| Formula | Space group | System | Method | Remark | Result | experimental value |
|---|---|---|---|---|---|---|
| monoclinic GeTi2O6 | C2, #5 | - | mBJ | doubtful | electron effective mass m* 2.16 m_0 | - |
| In2MnZrTe4 | I-42m | - | revPBE | - | net magnetization 0.00 μB/atom | - |
| tetragonal Ba2TiNbO6 | P4/mmm, #123 | - | PBEsol | - | ρ 6.483 g/cm3; mean nearest-neighbour distance 2.170 Å; lattice constant a 4.032 Å; lattice parameter c 8.056 Å; Ti-site bond length averaged over the 6 nearest neighbours 2.016 Å | - |
| orthorhombic vanadium monosulfide | Pnma, #62 | - | MS2 | - | electronic DOS in a window of about ±0.4 eV centered on the Fermi energy 0.779 states/eV per atom | - |
| trigonal Hf2ZrMoN4 | P3m1, #156 | - | vdW-DF-C09 | doubtful: it includes the strain energy of another functional's geometry | formation energy from the elements -1.56 eV/atom | - |
| trigonal AlBNAs | P3m1, #156 | external pressure of 5 GPa | PBE | - | V/N 12.2 Å^3/atom | - |
| cubic MnAu | Pm-3m, #221 | fixed MnZn cell | LDA (VWN) | - | net magnetization 0.00 μB/atom | - |
| Zr2AlC MAX phase | P63/mmc, #194 | +1% [0001] uniaxial strain, lateral dimensions fixed | r2SCAN | - | electronic DOS in a window of about ±0.2 eV centered on the Fermi energy 0.313 states/eV per atom; E_strained − E_unstrained 1.271 meV atom⁻¹; uniaxial normal stress (compression negative) 2.330 GPa | - |
| orthorhombic Sr2CdP2 | Ibam, #72 | fixed Sr2ZnP2 cell | PBE | - | electron effective mass m* 0.53 m_0 | - |
| NaNO3 | R32 | +6.75% shear strain between [1-100] and [0001] | HSE06 | - | theoretical E_gap 4.87 eV | - |
| trigonal HfTi2S5Se | P3m1, #156 | - | PBE+D3(BJ) | - | ρ 4.803 g/cm3; mean nearest-neighbour distance 2.471 Å; lattice constant a 3.472 Å; lattice parameter c 17.00 Å; Ti-site bond length averaged over the 6 nearest neighbours 2.462 Å | - |
| rhombohedral InAl3O6 | R32, #155 | - | PBE | - | theoretical smallest direct gap 3.774 eV | - |
| Pb2CrWTe6 | - | sheet | r2SCAN | - | net magnetization 0.28 μB/atom | - |
| Mg2CdPb | F-43m | on the lattice of Li2CdPb | PBE+D3(BJ) | - | electronic DOS in a window of about ±0.2 eV centered on the Fermi energy 0.367 states/eV per atom | - |
| γ′-Ni3Ga | - | - | PBE | - | electronic DOS in a window of about ±0.2 eV centered on the Fermi energy 0.917 states/eV per atom; Fermi-surface average of v_F 2.349 10⁵ m/s; electron spin polarization in an energy window around E_F -47.57 %; VRH shear modulus G 76.52 GPa; modulus of elasticity (Hill average) 200.9 GPa; elastic tensor component C11 236.2 GPa | C11 = 191.1 GPa (rectangular parallelepiped resonance) |
| tetragonal Hf2SnSiO8 | I-4m2, #119 | biaxial ε_∥ = +1.5%, (001) plane | PBE | - | E_strained − E_unstrained 5.115 meV atom⁻¹; average in-plane stress (tensile positive) 4.642 GPa | - |
| orthorhombic Fe2Co2PdNi3 | Pmm2, #25 | - | PBEsol | - | lattice constant a 3.560 Å; unit-cell parameter b 3.569 Å; lattice parameter c 7.046 Å; ρ 9.497 g/cm3; mean nearest-neighbour distance 2.467 Å | - |
| monoclinic Ba2LaNbO6 | C2/m, #12 | biaxial ε_∥ = -2%, (001) plane | PBEsol | doubtful | electron effective mass m* 0.79 m_0 | - |
| monoclinic NaLiTaNbO6 | C2, #5 | biaxial ε_∥ = -1%, (100) plane | SevenNet-l3i5 (machine-learned potential) | - | V/N 13.3 Å^3/atom | - |
| ScTi2BiO6 | R3 | - | PBEsol | - | formation energy from the elements -2.67 eV/atom | - |
| BAl2N3 | Immm | - | PET-MAD-S 1.6 (machine-learned potential) | without LO-TO splitting | ω_max(Γ) 868 cm-1 | - |
| tetragonal Cs5Cl4I | P4/mmm, #123 | - | PET-MAD-S 1.6 (machine-learned potential) | without LO-TO splitting | ω_max(Γ) 154 cm-1 | - |
| monoclinic Ni4GeSi3 | Pm, #6 | +0.5% [100] uniaxial strain | PBE | - | d_max from Ge to its first coordination shell 2.747 Å; average strain perpendicular to the loading direction -0.157 % | - |
| rhombohedral Lu3AsSe3 | R3m, #160 | - | r2SCAN | - | formation energy from the elements -1.70 eV/atom | - |
| TaNbMo2 | P2/m | - | SevenNet-l3i5 (machine-learned potential) | without LO-TO splitting | ω_max(Γ) 222 cm-1 | - |
| cubic K3PBr6 | Fm-3m, #225 | - | PBE | - | V/N 36.8 Å^3/atom | - |
| trigonal Nb4BCS2 | P-3m1, #164 | - | PBE | - | V/N 14.0 Å^3/atom | - |
| trigonal manganese germanium nitride | P3m1, #156 | biaxial ε_∥ = -1%, (0001) plane | PBE | not the ground state | electronic DOS in a window of about ±0.2 eV centered on the Fermi energy 0.497 states/eV per atom; Fermi-surface average of v_F 2.615 10⁵ m/s; average in-plane stress (tensile positive) -2.403 GPa | - |
| cubic cesium iodide | Fm-3m, #225 | - | HSE06@PBE | - | theoretical E_gap 4.93 eV | CsI (phase not stated): band gap = 6.2 eV (Tl-activated, approximate) |
| cubic CsKAgSbCl6 | F-43m, #216 | - | PET-OMAD-S (machine-learned potential) | - | formation energy from the elements -1.29 eV/atom | - |
| trigonal hafnium oxide | P3121, #152 | applied [11-20]–[1-100] shear of +4.5% | PBEsol | - | electron effective mass m* 0.62 m_0 | - |
| orthorhombic strontium plumbate | Imma, #74 | - | SevenNet-0 (machine-learned potential) | - | formation energy from the elements -1.76 eV/atom | SrPbO3 (Pnma): formation enthalpy = -949.4 kJ/mol (powder, 298.15 K, isoperibol solution calorimetry in 6M HCl) |